{"formula": "YOBr", "sg": "P4/nmm", "xc": "vdW-DF2", "hole mass (harmonic mean over directions) [m_e]": 1.038}
{"formula": "Zr₅Te₄", "sg": "I4/m, no. 87", "case": "+1.6% biaxial strain parallel to (001)", "expt.": "unstrained Zr5Te4 (I4/m): volume = 24.74 Å³/atom (293 K, diffraction)", "xc": "r2SCAN", "volume [Å³/atom]": 25.9}